Computed values

PET-OMAD-S+D3(BJ) (machine-learned potential) run on TiAs2S6 (R3), +0.75% biaxial strain in the (0001) plane (remark: without LO-TO splitting) finished: highest-frequency Γ mode without LO–TO splitting = 407 cm⁻¹
PET-OMAD-S (machine-learned potential) run on TiAgCu2 (Fm-3m) (remark: without LO-TO splitting) finished: highest-frequency Γ mode without LO–TO splitting = 243 cm⁻¹
DFT-PBEsol run on SnZrSi2O7 (C2) (remark: without LO-TO splitting) finished: highest-frequency Γ mode without LO–TO splitting = 996 cm⁻¹
DFT (r2SCAN) run on SnPb3Ge4 (P3m1) (remark: without LO-TO splitting) finished: highest-frequency Γ mode without LO–TO splitting = 245 cm⁻¹
EAM (force field) run on Pd2Ag3 (R-3m) (remark: without LO-TO splitting) finished: highest-frequency Γ mode without LO–TO splitting = 186 cm⁻¹
rVV10 run on NSe2O (P-1), at 2 GPa (remark: without LO-TO splitting) finished: highest-frequency Γ mode without LO–TO splitting = 763 cm⁻¹
DFT (r2SCAN) run on HfV3P2 (I4mm), +1.5% biaxial strain in the (110) plane (remark: without LO-TO splitting) finished: highest-frequency Γ mode without LO–TO splitting = 405 cm⁻¹
DFT (r2SCAN) run on CaRhAlSi2 (I-4m2) (remark: without LO-TO splitting) finished: highest-frequency Γ mode without LO–TO splitting = 420 cm⁻¹
EAM (force field) run on Ti4Fe (I4/m), at 6 GPa (remark: without LO-TO splitting) finished: highest-frequency Γ mode without LO–TO splitting = 331 cm⁻¹
PET-MAD-S 1.6 (machine-learned potential) run on CsBrF2 (P6_3/mmc) (remark: without LO-TO splitting) finished: highest-frequency Γ mode without LO–TO splitting = 491 cm⁻¹
DFT (r2SCAN) run on CuAl3As2Se2 (P-4m2) (remark: without LO-TO splitting) finished: highest-frequency Γ mode without LO–TO splitting = 404 cm⁻¹
hybrid DFT (HSE06) run on BaGaAlSe4 (P4/nbm), +0.75% biaxial strain in the (001) plane (remark: without LO-TO splitting) finished: highest-frequency Γ mode without LO–TO splitting = 402 cm⁻¹
hybrid DFT (HSE06) run on MnRhCoSi (F-43m) (remark: without LO-TO splitting) finished: highest-frequency Γ mode without LO–TO splitting = 285 cm⁻¹
DFT-PBEsol run on Ga3Al2AsSb4 (R3m) (remark: without LO-TO splitting) finished: highest-frequency Γ mode without LO–TO splitting = 326 cm⁻¹
DFT-PBEsol run on HfZrTi2N4 (Cmmm) (remark: without LO-TO splitting) finished: highest-frequency Γ mode without LO–TO splitting = 648 cm⁻¹
DFT (LDA) run on RbCsO (F-43m) (remark: without LO-TO splitting) finished: highest-frequency Γ mode without LO–TO splitting = 177 cm⁻¹
DFT (r2SCAN) run on TaSb2N3 (P4/mmm) (remark: without LO-TO splitting) finished: highest-frequency Γ mode without LO–TO splitting = 410 cm⁻¹
DFT-PBEsol run on GaAl3As2Sb2 (P3m1) (remark: without LO-TO splitting) finished: highest-frequency Γ mode without LO–TO splitting = 357 cm⁻¹
hybrid DFT (HSE06) run on CsVOBrCl3 (P1) (remark: without LO-TO splitting) finished: highest-frequency Γ mode without LO–TO splitting = 1118 cm⁻¹
DFT (r2SCAN) run on Ti4CuZn (P4/mmm) (remark: without LO-TO splitting) finished: highest-frequency Γ mode without LO–TO splitting = 291 cm⁻¹
DFT-PBEsol run on LuOsH6 (R-3m) (remark: without LO-TO splitting) finished: highest-frequency Γ mode without LO–TO splitting = 2040 cm⁻¹
rVV10 run on C2INO (P-1), on the lattice of C2BrNO (remark: without LO-TO splitting) finished: highest-frequency Γ mode without LO–TO splitting = 2188 cm⁻¹
PET-OMat-S (machine-learned potential) run on ordered Ta0.5Nb0.5W3 (Cmmm) (remark: without LO-TO splitting) finished: highest-frequency Γ mode without LO–TO splitting = 254 cm⁻¹
PET-OMat-S (machine-learned potential) run on Li2SiSSe2 (Imm2) (remark: without LO-TO splitting) finished: highest-frequency Γ mode without LO–TO splitting = 473 cm⁻¹
DFT (r2SCAN) run on CsAg (Pm-3m) (remark: without LO-TO splitting) finished: highest-frequency Γ mode without LO–TO splitting = 60 cm⁻¹
PET-OMAD-S (machine-learned potential) run on indium(I) selenide (In2Se) (P-3m1) (remark: without LO-TO splitting) finished: highest-frequency Γ mode without LO–TO splitting = 123 cm⁻¹
SevenNet-l3i5 (machine-learned potential) run on Sb3GaS3Se3 (R3) (remark: doubtful: it relaxed to a cell whose proportions differ from the given one's by over 8%; without LO-TO splitting) finished: highest-frequency Γ mode without LO–TO splitting = 324 cm⁻¹
DFT (r2SCAN) run on Cs2LiCdF6 (I4/mmm) (remark: without LO-TO splitting) finished: highest-frequency Γ mode without LO–TO splitting = 343 cm⁻¹
HSE06+D3 run on HfZrS3Se (Pm), +2% uniaxial strain along [001] (remark: without LO-TO splitting) finished: highest-frequency Γ mode without LO–TO splitting = 322 cm⁻¹
DFT (r2SCAN) run on fergusonite LaNbO4 (C2/c), -1.6% uniaxial strain along [001] (remark: without LO-TO splitting) finished: highest-frequency Γ mode without LO–TO splitting = 803 cm⁻¹; vs measured: LaNbO4 (C2/c): highest zone-centre phonon 803 cm⁻¹ (at room temperature, by Raman spectroscopy, on a polycrystal)
SevenNet-0 (machine-learned potential) run on InPO4 (F-43m) (remark: without LO-TO splitting) finished: highest-frequency Γ mode without LO–TO splitting = 1076 cm⁻¹
PET-OMAD-S (machine-learned potential) run on Ti6As (P-31m) (remark: without LO-TO splitting) finished: highest-frequency Γ mode without LO–TO splitting = 372 cm⁻¹